Calculated properties

Task: estimate the PBE result for cubic Co1 In1 Mn1 Nb1 (F-43m).
Answer: calculated VBM–CBM gap 0.00 eV

Task: estimate the PET-OMAD-S (machine-learned potential) result for monoclinic Cd4 Pb3 Sr4 Te3 (Cm) ((001) in-plane biaxial strain of -4.5%, no out-of-plane cell relaxation).
Answer: strain energy per atom 29.91 meV atom⁻¹ and half-trace of the in-plane stress tensor (compression negative) -3.734 GPa

Task: estimate the PBEsol result for TiN (Fm-3m) (on the lattice of ScN).
Answer: density of states within about 0.2 eV of the Fermi energy 0.531 states/eV per atom and mean magnitude of the group velocity on the Fermi surface 5.917 10⁵ m/s

Q: What does PBE give for orthorhombic O6 Si2 Sn1 (C222) (fixed GeSi₂O₆ cell)?
A: The lowest ω_opt(Γ) (< 0 if imaginary) is -149.0 1/cm.

Q: What does HSE06 give for Ca2SnGeF8 (P4mm) (at 3 GPa)?
A: The calculated lowest direct band-gap energy E_dir is 4.616 eV.

Q: What does PBEsol give for HfNbN2 (Imma) (at 5 GPa)?
A: The d_max from Nb to its first coordination shell is 2.225 Å and the relative volume change is -1.539 %.

Q: What does PET-OMat-S (machine-learned potential) give for monoclinic Hf1 O4 Sn1 (P2₁/m) (biaxially strained by -0.5% in the (010) plane)?
A: The average volume per atom is 11.9 Å^3/atom.

When InP (F-43m) is measured, the volume is 25.03 Å³/atom (diffraction).
Q: What does r2SCAN+D3(BJ) give for wurtzite InP (P6₃mc)?
A: The average volume per atom is 25.4 Å^3/atom.

Q: What does PBE+D3(BJ) give for rhombohedral ordered InTe₀.₅Se₀.₅ (R3m)?
A: The average volume per atom is 32.1 Å^3/atom.

Q: What does LDA give for C40 VSi₂ (P6₂22)?
A: The density of states within about 0.2 eV of the Fermi energy is 0.580 states/eV per atom.

Experiment gives NbC (Fm-3m) a shear modulus of 188 GPa (B1, 300 K), a Young's modulus of 455 GPa (nanoindentation), a C11 of 620 GPa (rock salt, single crystal) and a C12 of 200 GPa (rock salt, single crystal).
Task: estimate the PBE result for rocksalt NbC (Fm-3m).
Answer: density of states within about 0.2 eV of the Fermi energy 0.370 states/eV per atom, mean magnitude of the group velocity on the Fermi surface 8.027 10⁵ m/s, VRH shear modulus G 212.0 GPa, VRH Young's modulus 515.9 GPa, stiffness matrix element C11 673.9 GPa and stiffness matrix element C12 118.1 GPa

Task: estimate the PBE+D3 result for tetragonal Ce1 La1 Sb2 Te2 (P4mm) (remark: doubtful: it includes the strain energy of another functional's geometry).
Answer: enthalpy of formation -1.23 eV/atom

Q: What does PBE give for hexagonal Co1 Cu1 Sn2 (P-6m2)?
A: The density of states within about 0.2 eV of the Fermi energy is 0.773 states/eV per atom.

Q: What does PET-OMat-S (machine-learned potential) give for monoclinic Co1 Cu1 Fe2 (P2/m)?
A: The bulk modulus is 153 GPa.

Task: estimate the vdW-DF2 result for tetragonal ordered Hf₀.₅Zr₀.₅O₂ (P-4m2).
Answer: calculated VBM–CBM gap 4.06 eV

Task: estimate the r2SCAN result for monoclinic ordered Sn₀.₅Si₁.₅GeC (Pm) (biaxially strained by +1.6% in the (010) plane).
Answer: density of states within about 0.2 eV of the Fermi energy 0.048 states/eV per atom, strain energy per atom 7.216 meV atom⁻¹ and half-trace of the in-plane stress tensor (compression negative) 4.309 GPa

Q: What does r2SCAN+D3(BJ)-ATM give for cubic Hf1 O6 Sn1 Sr2 (Fm-3m) (remark: doubtful)?
A: The orientationally averaged effective hole mass (harmonic average) is 1.212 m₀.

Task: estimate the GW (G0W0 from PBE) result for monoclinic Al1 As2 Ga2 P1 (Cm) (biaxially strained by +2% in the (001) plane).
Answer: calculated VBM–CBM gap 1.72 eV

In experiments on Fe1 Pt1 (chemically ordered), the ordered moment is 2.8 μB (for Fe, neutron diffraction).
Task: estimate the PBE result for cubic Fe1 Pt1 (Pm-3m) (remark: not the ground state).
Answer: density of states within about 0.2 eV of the Fermi energy 1.336 states/eV per atom, DOS spin polarization near EF -81.27 % and largest local magnetic moment (spin contribution) 3.020 μ_B

Q: What does MACE-MPA-0+D3(BJ) (machine-learned potential) give for orthorhombic Na2 O4 Si1 Zn1 (C222₁) (remark: without LO-TO splitting)?
A: The top zone-centre optical mode is 932 1/cm.

Q: What does PBE give for orthorhombic B3 Co1 Ni2 (Amm2) (biaxially strained by +2% in the (001) plane)?
A: The density of states within about 0.4 eV of the Fermi energy is 0.418 states/eV per atom, the strain energy per atom is 8.607 meV atom⁻¹ and the half-trace of the in-plane stress tensor (compression negative) is 8.344 GPa.

Q: What does PET-OMAD-S (machine-learned potential) give for tetragonal ordered Si₀.₅Ge₀.₂₅Sn₀.₂₅ (P-4m2) (+0.8% [110] uniaxial strain)?
A: The average volume per atom is 24.0 Å^3/atom.

Q: What does PBEsol give for monoclinic Ge1 Si7 Sn4 (Cm)?
A: The enthalpy of formation is 0.16 eV/atom.

Q: What does PBEsol give for FeTaO2Se2 (P2/m) (+0.75% uniaxial strain along [001])?
A: The d_max from Fe to its first coordination shell is 2.140 Å and the mean strain normal to the load axis is -0.239 %.

Q: What does SevenNet-0 (machine-learned potential) give for tetragonal Fe2 Ir1 Ni5 (I4/mmm) (remark: without LO-TO splitting)?
A: The top zone-centre optical mode is 265 1/cm.

Q: What does PET-OMat-S (machine-learned potential) give for CuInSe2 (P-4m2) (+1% uniaxial strain along [001])?
A: The strain energy per atom is 0.282 meV atom⁻¹ and the uniaxial stress (tension positive) is 0.358 GPa.

In experiments on As1 B1 (cubic, F-43m), the bulk modulus is 148 GPa.
Q: What does GFN1-xTB (tight binding) give for hexagonal As1 B1 (P6₃/mmc)?
A: The bulk modulus is 75 GPa.

Task: estimate the PBEsol result for CNb2 (P-3m1).
Answer: average volume per atom 13.8 Å^3/atom

Q: What does r2SCAN give for Li2TaNbO6 (C2) (+2% biaxial strain in the (100) plane) (remark: doubtful)?
A: The average electron effective mass is 3.16 m₀.

Task: estimate the PET-OMat-S+D3(BJ) (machine-learned potential) result for monoclinic Hf1 Mo1 O5 (Pm) (biaxially strained by +1.5% in the (001) plane).
Answer: strain energy per atom 4.905 meV atom⁻¹ and half-trace of the in-plane stress tensor (compression negative) 3.740 GPa

Task: estimate the PBEsol result for stranskiite (CuZn₂As₂O₈) ((010) in-plane biaxial strain of +2.25%, no out-of-plane cell relaxation).
Answer: average nearest-neighbour interatomic distance 1.772 Å, distance from copper to the closest atom in its first coordination shell 1.910 Å and d_max from Cu to its first coordination shell 2.020 Å

Q: What does PBE+D3(BJ) give for InGa2N3 (Cm) (+1.5% biaxial strain in the (001) plane)?
A: The calculated lowest direct band-gap energy E_dir is 0.731 eV.